Calculated properties

Within MACE-MPA-0 (machine-learned potential), tetragonal WB (-0.8% (001) biaxial strain) is found to have a mean atomic volume of 10.4 Å³ per atom. In the lab, unstrained WB (I41/amd) shows a volume of 10.27 Å³/atom (diffraction).

Within DFT-PBEsol, SnAgCa2 (Amm2, no. 38) (+1.2% (100) biaxial strain) is found to have a mean atomic volume of 27.6 Å³ per atom.

ScLa3 (Imm2, no. 44) (ε_[010] = -1.2%, uniaxial) was studied in BLYP, where its mean atomic volume equals 35.9 Å³ per atom.

Mo2STe3 (P3m1, no. 156) was studied in rev-vdW-DF2, where its mean atomic volume equals 23.2 Å³ per atom.